First-principles data

indium(II) sulfide (R3m)
functional: PBE+D3(BJ)
average volume per atom: 26.2 Å3/atom
measured: InS (Pnnm): volume 23.29 Å³/atom (diffraction)

cubic cadmium difluoride
functional: GGA-PBE
average volume per atom: 13.7 Å3/atom
measured: volume 13.03 Å³/atom (diffraction)

ordered Sn0.125Si0.875 (P-43m)
functional: GGA-PBEsol
average volume per atom: 22.0 Å3/atom

ordered AlSb0.25P0.75 (P-43m)
functional: PBE+D3(BJ)
average volume per atom: 22.3 Å3/atom

SnPbSe2 (P4/mmm)
functional: GGA-PBE
average volume per atom: 29.0 Å3/atom

GaI3O9 (P6_3)
functional: r²SCAN
average volume per atom: 14.7 Å3/atom
measured: volume 14.56 Å³/atom (290 K, diffraction)

Hf2ZrS6 (R-3)
functional: PBE+D3(BJ)
average volume per atom: 21.7 Å3/atom

ordered WSe1.5Te0.5 (Pmn2_1)
functional: rev-vdW-DF2
average volume per atom: 21.9 Å3/atom

Ga5AlAs6 (C222)
functional: GGA-PBE
average volume per atom: 23.7 Å3/atom

Ni2PtPd3Si3 (Amm2)
functional: GGA-PBE
average volume per atom: 13.8 Å3/atom

Mg2BiSb3O12 (Cmm2)
functional: SevenNet-l3i5 (machine-learned potential)
average volume per atom: 12.1 Å3/atom

Cu3Ni (Pm-3m)
functional: MEAM (force field)
average volume per atom: 11.6 Å3/atom

dilithium cyanamide (I4/mmm)
functional: MACE-MPA-0 (machine-learned potential)
average volume per atom: 11.6 Å3/atom
measured: volume 11.78 Å³/atom (diffraction)

FeCu2PdN (P4/mmm)
functional: GGA-PBE
average volume per atom: 11.7 Å3/atom

Ca3NSb (Pm-3m)
functional: MACE-MPA-0 (machine-learned potential)
average volume per atom: 23.1 Å3/atom
measured: volume 22.87 Å³/atom (diffraction)

ordered Sn0.5Si0.5O2 (P-42_1m)
functional: MACE-MPA-0+D3(BJ) (machine-learned potential)
average volume per atom: 10.0 Å3/atom